crystal, space group, system, method, remark, result, lab value
Cd2SrGe2, I4/mmm, -, LDA, -, calculated Eg 0.0 eV, -
ScInN2, R-3m, -, PBEsol, -, electron band mass 0.69 m₀, -
rock-salt strontium telluride, -, -, PBEsol, -, lattice parameter a 6.606 Å; ρ 4.958 g cm⁻³; average nearest-neighbor distance 3.303 Å; shortest center-to-vertex distance in the Sr coordination polyhedron 3.303 Å; d_max from Sr to its first coordination shell 3.303 Å, "a = 6.66 Å (cF8), density = 4.83 g/cm³ (rock-salt)"
VSe, P63/mmc, -, r2SCAN, not the ground state; doubtful, mean atomic volume 19 Å³/atom, volume = 16.59 Å³/atom (diffraction)
Nb2TaHfN4, P-6m2, -, LDA, -, electronic DOS in a window of about ±0.2 eV centered on the Fermi energy 0.182 states/eV per atom, -
aluminum, -, 12 GPa, r2SCAN, -, mean atomic volume 14 Å³/atom, Al (Fm-3m) at ambient pressure: volume = 16.41 Å³/atom (diffraction)
WAlCO, P3m1, -, r2SCAN, -, mean atomic volume 12 Å³/atom, -
rock-salt titanium monocarbide, -, -, r2SCAN, -, bulk resistivity at room temperature 12 μΩ-cm, "resistivity = 50 μΩ cm (293 K, density 4.5 g/cm3)"
Ag3CuBr4, Pm-3m, -, LDA+SOC, -, electronic DOS in a window of about ±0.4 eV centered on the Fermi energy 0.200 states/eV per atom, -
NiMoWNb, F-43m, -, r2SCAN, -, c44 97.21 GPa; direction-averaged Drude plasma frequency 4.846 eV; orientation-averaged ρλ product 7.848 10⁻¹⁶ Ω m²; polycrystalline Poisson's ratio ν (Hill average) 0.389, -
Mo3TaN4, P-6m2, -, r2SCAN, -, mean atomic volume 10 Å³/atom, -
ordered ZnS0.5Te0.5, R3m, -0.5% axial strain in the [0001] direction, PBEsol, doubtful: the gap is so narrow that the bands may be inverted, hole effective mass (harmonic mean over directions) 0.189 m₀, -